Simulation summary

GGA-PBEsol predicts that CdSeO3 [Pnma, No. 62] has an atomic volume of 13.4 A^3/atom. When CdSeO3 (Pnma) is measured, the volume is 13.43 Å³/atom (298 K, diffraction). GGA-PBE predicts that TiPdSi2 [Pmn2_1, No. 31] has an atomic volume of 14.6 A^3/atom. PET-OMat-S (machine-learned potential) gives wurtzite GaSb an atomic volume of 30.0 A^3/atom. r²SCAN predicts that ordered Cd0.5Zn0.5S [P-4m2, No. 115] has an atomic volume of 22.2 A^3/atom. LDA gives GePbCSn [P-4m2] an atomic volume of 21.6 A^3/atom. GGA-PBE gives Mo2CrB2 [P4/mbm] an atomic volume of 10.6 A^3/atom. r²SCAN gives VTiSi2 [Cmmm, No. 65] (+1.5% uniaxial strain along [001]) an atomic volume of 13.6 A^3/atom. PET-OMat-S (machine-learned potential) gives FeCoNi [Imm2, No. 44] (-1% uniaxial strain along [010]) an atomic volume of 11.1 A^3/atom. rigid-ion Morse (force field) gives TiSiO4 [I4_1md, No. 109] (at 1.5 GPa) an atomic volume of 9.4 A^3/atom. PET-MAD-S 1.6 (machine-learned potential) gives SiC [Imm2, No. 44] an atomic volume of 10.6 A^3/atom. In the lab, SiC (R3m) shows a volume of 10.34 Å³/atom (diffraction). GFN1-xTB (tight binding) predicts that Cu7Zn [P2/m] (+1.6% biaxial strain in the (001) plane) has an atomic volume of 14.8 A^3/atom. GGA-PBEsol gives ordered Ge1.5Si1.5N4 [Pm, No. 6] (-2% uniaxial strain along [001]) an atomic volume of 11.3 A^3/atom. PBE+D3(BJ) gives ScB5N6 [P-62m, No. 189] an atomic volume of 9.4 A^3/atom. MACE-MPA-0 (machine-learned potential) gives MnFeTi2O6 [R3] (remark: not the ground state) an atomic volume of 11.2 A^3/atom. LDA predicts that greenockite (CdS) (+2.4% biaxial strain in the (0001) plane) has an atomic volume of 24.3 A^3/atom. Experimentally, unstrained CdS (P63mc) has a volume of 25.12 Å³/atom (diffraction). GGA-PBE gives Fe2TlSb2 [I4cm, No. 108] an atomic volume of 21.2 A^3/atom. r²SCAN predicts that RuAg [P4/mmm, No. 123] (remark: doubtful) has an atomic volume of 15.7 A^3/atom. r²SCAN gives Sr3Zr2SnO9 [P4/mmm, No. 123] (at 4 GPa) an atomic volume of 13.7 A^3/atom. PET-OMat-S (machine-learned potential) predicts that Mn2Cu2GeSb [Pmm2] (+2% biaxial strain in the (100) plane) has an atomic volume of 15.9 A^3/atom. LDA gives Hg2SnSe4 [I-4, No. 82] an atomic volume of 26.7 A^3/atom. As measured, it has a volume of 27.55 Å³/atom (diffraction). GGA-PBEsol gives AuCuSn2 [P-3m1] an atomic volume of 20.3 A^3/atom. PET-OMat-S (machine-learned potential) gives NiS3 [Pmmm, No. 47] an atomic volume of 14.5 A^3/atom. vdW-DF-cx gives Fe2CrO4 [Imma, No. 74] an atomic volume of 10.2 A^3/atom. r²SCAN predicts that Zn3S2Se [P3m1, No. 156] has an atomic volume of 20.6 A^3/atom. vdW-DF2 predicts that ordered In0.8Ga0.2P0.6Sb0.4 [R3m, No. 160] has an atomic volume of 32.4 A^3/atom. rev-vdW-DF2 predicts that InGa3Se3S [P3m1] (-1% biaxial strain in the (0001) plane) has an atomic volume of 24.9 A^3/atom. PBE+U predicts that Y2Fe2O5 [Pbam, No. 55] has an atomic volume of 12.4 A^3/atom. optB88-vdW gives SnSe2 [P63/mmc] an atomic volume of 26.6 A^3/atom. Measurements on SnSe2 (P-3m1) find a volume of 25.73 Å³/atom (diffraction). LAK predicts that Pb2CGe [P3m1, No. 156] has an atomic volume of 27.0 A^3/atom. PET-OMat-S (machine-learned potential) predicts that AgCuCl2 [R-3m, No. 166] (at 16 GPa) has an atomic volume of 15.6 A^3/atom. MACE-MPA-0 (machine-learned potential) predicts that cubic HgTe [F-43m, No. 216] (-0.8% uniaxial strain along [110]) has an atomic volume of 37.0 A^3/atom. In experiments on unstrained HgTe (F-43m), the volume is 33.85 Å³/atom (diffraction). GGA-PBEsol gives double perovskite Ba2CaWO6 [Fm-3m, No. 225] an atomic volume of 14.8 A^3/atom. Measurements on Ba2CaWO6 (I4/m) find a volume of 14.76 Å³/atom (diffraction).